BEEF-vdW predicts that Cs5P5Se12 [P-4] has a computed energy gap of 1.5 eV. Experimentally, it has an optical gap of 2.17 eV (approximate absorption edge).

PBE0 gives mercury indium selenide (HgIn2Se4) [I-4] (on the r2SCAN+rVV10 structure) a computed energy gap of 2.0 eV. As measured, it has a band gap of 1.58 eV (experimental column of Table 2).

r²SCANh predicts that kotoite (trimagnesium diborate) has a computed energy gap of 7.2 eV.

BLYP predicts that lithium hydride (LiH) [Fm-3m] has a computed energy gap of 3.4 eV.

r²SCANh predicts that CaF2 [Fm-3m] has a computed energy gap of 9.1 eV. In experiments on it, the band gap is 12.0 eV.

HSE06+D3 predicts that calcium pyrotantalate (Ca2Ta2O7) [C2] has a computed energy gap of 5.0 eV.

DD-RSH-CAM with spin-orbit coupling predicts that Cs2HgSe2 [Pbam] (on the r2SCAN+rVV10 structure) has a computed energy gap of 3.7 eV. Experimentally, it has an optical gap of 2.9 eV (powder, diffuse reflectance onset).

HSE06 with spin-orbit coupling gives chalcopyrite zinc germanium diarsenide [I-42d] (on the r2SCAN structure) a computed energy gap of 0.9 eV. Experiment gives ZnGeAs2 (I-42d) a band gap of 1.15 eV.

G0W0@r²SCAN gives RbAuI3 [C2/m] (on the r2SCAN+rVV10 structure) a computed energy gap of 1.0 eV. Experiment gives it a band gap of 1.11 eV (distorted double perovskite, monoclinic, powder absorption spectroscopy).

r²SCAN0 predicts that carlinite (thallous sulfide) has a computed energy gap of 2.0 eV. Measurements on it find a band gap of 1.12 eV (anti-CdI2-type superstructure, optical absorption).

CAM-B3LYP gives AgAsSe2 [R-3m] (on the r2SCAN structure) a computed energy gap of 2.5 eV. Experimentally, AgAsSe2 (rocksalt (B1), Fm-3m) has a band gap of 0.9 eV.

QSGW gives lanthanum oxytelluride (La2O2Te) [I4/mmm] (on the r2SCAN structure) a computed energy gap of 3.6 eV.

CAM-B3LYP predicts that Sm2Mn3Sb4S12 [C2/m] (on the r2SCAN structure) (remark: 4f levels left out) has a computed energy gap of 4.2 eV. In experiments on it, the optical gap is 1.5 eV.

DD-RSH-CAM with spin-orbit coupling predicts that CaZn2P2 [P-3m1] (on the r2SCAN structure) has a computed energy gap of 1.6 eV.

revTPSS predicts that Tl2TeI6 [P2_1/c] has a computed energy gap of 1.7 eV. In the lab, Tl2TeI6 (P21/c) shows an optical gap of 1.47 eV (optical).

HLE17 gives hexagonal perovskite Ba5Ta4O15 (on the r2SCAN structure) a computed energy gap of 3.4 eV. As measured, it has a band gap of 3.98 eV (powder, UV-vis diffuse reflectance).

vdW-DF2 gives ZrS3 [P21/m] a computed energy gap of 1.3 eV. Experiment gives it an optical gap of 2.17 eV (monoclinic, single crystal, optical transmission).

r²SCAN0 gives Li2In2GeS6 [Cc] a computed energy gap of 4.1 eV. Experimentally, it has a band gap of 3.45 eV.

QSGW gives CsGeI3 [R3m] (on the r2SCAN+rVV10 structure) a computed energy gap of 1.7 eV. Measurements on it find a band gap of 1.6 eV.

B3LYP predicts that α-dibismuth trimolybdenum dodecaoxide has a computed energy gap of 4.4 eV. Experimentally, it has a band gap of 2.88 eV.

SCAN gives Cs2Hg3S4 [Ibam] a computed energy gap of 2.3 eV. Experiment gives it a band gap of 2.81 eV (direct).

HSEsol gives orthorhombic YFO a computed energy gap of 3.5 eV. In the lab, it shows a band gap of 2.6 eV (n-type electrode).

DFT (LDA) gives platinum(IV) selenide (PtSe2) [P-3m1] a computed energy gap of 0.0 eV. As measured, PtSe2 (1T, P-3m1) has a band gap of 0.62 eV (film, bilayer, scanning tunneling spectroscopy).

CAM-B3LYP gives jacobsite (Mn ferrite) (on the r2SCAN+U structure) a computed energy gap of 4.4 eV. In experiments on MnFe2O4 (Fd-3m), the optical gap is 1.5 eV (nanostructure, 6 nm, diffuse reflectance).

optB86b-vdW gives CuSe3Br [Pmna] a computed energy gap of 0.8 eV. In experiments on CuSe3Br (phase not stated), the optical gap is 2.0 eV (single crystal, 298 K, approximate value, spectral reflectance).

DFT (LDA) gives Ca3Cr2Si3O12 [Ia-3d] a computed energy gap of 2.0 eV.

r²SCANh gives mercury dichloride (HgCl2) [Pnma] a computed energy gap of 4.1 eV. As measured, it has a band gap of 4.4 eV.

r²SCAN+D3 gives Fe2MnGa [Fm-3m] a computed energy gap of 0.0 eV.

hybrid DFT (HSE06) gives chalcopyrite copper aluminum sulfide (on the r2SCAN structure) a computed energy gap of 3.1 eV. In experiments on it, the band gap is 3.5 eV (chalcopyrite).

vdW-DF-cx gives rutile osmium(IV) oxide a computed energy gap of 0.0 eV.

HSE06+D3 gives aragonite calcium carbonate [Pnma] a computed energy gap of 6.3 eV.

HSE06+D3 gives zinc blende boron monoarsenide a computed energy gap of 1.8 eV. Experimentally, it has a band gap of 1.81 eV (cubic).